cubic perovskite strontium zirconium oxide, P = 7.5 GPa by LAK => average volume per atom 14.0 A^3/atom [lab value: SrZrO3 (Pnma) at ambient pressure: volume 13.79 Å³/atom (diffraction)]
2H-germanium by GGA-PBEsol => average volume per atom 22.8 A^3/atom [lab value: Ge (Fd-3m): volume 22.64 Å³/atom (298 K, diffraction)]
iridium cobalt nickel silicide IrCoNi$_{2}$Si$_{4}$ (Pm) by PET-OMat-S (machine-learned potential) => average volume per atom 12.7 A^3/atom
Mg$_{2}$WGeO$_{6}$ (R3) by MACE-MPA-0 (machine-learned potential) => average volume per atom 11.7 A^3/atom
ordered Zr$_{0.5}$Ti$_{0.5}$O$_{2}$ (Pmn2$_{1}$), uniaxially strained by +3% along [100] by PET-MAD-S 1.6 (machine-learned potential) => average volume per atom 19.1 A^3/atom
TiNb$_{2}$CN$_{2}$ (P3m1), uniaxially strained by -1.2% along [11$\bar{2}$0] by GGA-PBEsol => average volume per atom 10.3 A^3/atom
BCTSe (Ama2), (100) in-plane biaxial strain of -0.8% by GGA-PBE => average volume per atom 27.2 A^3/atom [lab value: unstrained BaCu2SnSe4 (Ama2): volume 26.37 Å³/atom (298 K, diffraction)]
chalcopyrite copper indium diselenide (I$\bar{4}$2d) by PET-OMat-S (machine-learned potential) => average volume per atom 25.4 A^3/atom [lab value: volume 24.29 Å³/atom (diffraction)]
Cs$_{2}$TeSe$_{2}$ (Cmc2$_{1}$), uniaxially strained by +1.6% along [010] by GGA-PBE => average volume per atom 41.5 A^3/atom
In2GaSb3 (Imm2) by LDA => average volume per atom 31.7 A^3/atom
ordered Mg$_{0.5}$Zn$_{0.5}$O (P$\bar{6}$m2) by r²SCAN => average volume per atom 11.1 A^3/atom
molybdenum ruthenium silicide MoRuSi (F$\bar{4}$3m) by SevenNet-l3i5 (machine-learned potential) => average volume per atom 16.1 A^3/atom